DFT results

With SCAN0, we obtain for BeLi2SiSe4 (I-4, tetragonal) a computed energy gap of 4.5 eV.
Calculations on Cd2MgAsClI2 (Pm, monoclinic) (on the lattice of MgZn2AsClI2) with HSE06 (remark: without LO-TO splitting) yield a highest phonon wavenumber at q = 0 (without LO–TO splitting) of 332 cm^-1.
Calculations on VAuBeO4 (I-4, tetragonal) with r2SCAN yield a volume of 13 Å3/atom.
Calculations on AuAsSe4 (P-1, triclinic) with PET-OMat-S+D3(BJ) (machine-learned potential) yield a GH of 9.04 GPa, a VRH Young's modulus of 23.23 GPa, a highest Γ-point phonon frequency of the simulation cell of 287.6 cm^-1 and a Poisson's ratio (Voigt–Reuss–Hill average) of 0.284.
With r2SCAN+rVV10, we obtain for Ni2PtMn (C2/m, monoclinic) a computed energy gap of 0.0 eV.
Calculations on Ag2Al (I4/mmm, tetragonal) with r2SCAN+SOC (remark: doubtful: it relaxed to a cell whose proportions differ from the given one's by over 8%) yield a computed energy gap of 0.0 eV.
Calculations on SnHf4O9 (C2) with HSE06 yield a computed energy gap of 4.7 eV.
With LDA, we obtain for Mo2S2SeTe (Cm) (+1% biaxial strain in the (100) plane) a computed energy gap of 0.5 eV.
Experimentally, unstrained BP (F-43m) has a volume of 11.77 Å³/atom (diffraction). With r2SCAN+rVV10, we obtain for BP (P-6m2, hexagonal) (-1% uniaxial strain along [1-100]) a volume of 16 Å3/atom.
With PBEsol, we obtain for ordered In0.5Al0.5P0.25As0.75 (P3m1, trigonal) (+2.4% biaxial strain in the (10-10) plane) a volume of 25 Å3/atom.
Calculations on ordered Cd0.75Hg0.25S0.5Te0.5 (P3m1, trigonal) (+1% uniaxial strain along [0001]) with N12 (remark: without LO-TO splitting) yield a highest phonon wavenumber at q = 0 (without LO–TO splitting) of 270 cm^-1.
With SCAN+rVV10, we obtain for Ca3PBr3 (Pm-3m, cubic) an electron effective mass of 0.42 mₑ.
Calculations on SnCdGeO2Br2 (Cm, monoclinic) with HLE17 yield an electron effective mass of 0.60 mₑ.
With r2SCAN, we obtain for GaLa2Te (P4/mmm, tetragonal) a density of states N(E) averaged over approximately EF ± 0.2 eV of 0.829 states/eV per atom, an average band velocity magnitude at EF of 3.416 10⁵ m/s, an unscreened plasma energy averaged over polarisation directions of 3.111 eV, a free-carrier plasma energy in the ab plane of 2.861 eV, an intraband plasma energy for polarisation parallel to the c axis of 3.559 eV and a bulk resistivity × MFP, directional mean of 21.37 10⁻¹⁶ Ω m².
With PET-OMAD-S (machine-learned potential), we obtain for CuV2CS2 (P3m1, trigonal) a lowest q = 0 optical phonon frequency ν_opt (minus sign if imaginary) of 85.51 cm^-1.
Calculations on ordered Ga0.4Al0.6P0.6As0.4 (R3m, rhombohedral) (-0.5% biaxial strain in the (0001) plane) with GFN1-xTB (tight binding) yield a volume of 22 Å3/atom.
Calculations on Mo2V5 (I4/mmm, tetragonal) with PBEsol yield an elastic stiffness coefficient c33 of 332.3 GPa, an elastic stiffness coefficient c44 of 32.27 GPa, a Poisson's ratio (Voigt–Reuss–Hill average) of 0.386, a speed of sound (longitudinal, polycrystalline) of 6.122 km/s, a shear sound speed (polycrystalline) of 2.636 km/s and a Debye temperature from elastic constants of 371.8 K.
Calculations on Lu3AsS2 (P-3m1) with HSE06 yield a density of states N(E) averaged over approximately EF ± 0.2 eV of 0.283 states/eV per atom.
Calculations on LaBaNaCl6 (P3, trigonal) with r2SCAN yield a volume of 26 Å3/atom.
Calculations on Fr2AsIBr4 (I4mm, tetragonal) with r2SCAN (remark: without LO-TO splitting) yield a highest phonon wavenumber at q = 0 (without LO–TO splitting) of 229 cm^-1.
Calculations on Mn2B (I4/mcm) with AM05 yield a density of states N(E) averaged over approximately EF ± 0.2 eV of 0.795 states/eV per atom.
With HISS, we obtain for ZrCoZn (Cmcm) (+1.6% uniaxial strain along [001]) a density of states N(E) averaged over approximately EF ± 0.2 eV of 0.396 states/eV per atom, an E_strained − E_unstrained of 2.116 meV atom⁻¹ and a tension-positive uniaxial stress of 2.738 GPa.
Calculations on ordered Mo0.375W0.625 (Pmm2, orthorhombic) with r2SCAN yield a crystallographic density Dx of 15.62 g/cm3, a mean NN distance of 2.593 Å, an a of 5.026 Å, a lattice parameter b of 5.063 Å, a c-axis length of 5.044 Å and an avg. NN distance at the Mo site (14 neighbors) of 2.932 Å.
With PET-OMAD-S (machine-learned potential), we obtain for CaKSb (P63/mmc, hexagonal) a ΔHf of -0.8 eV/atom.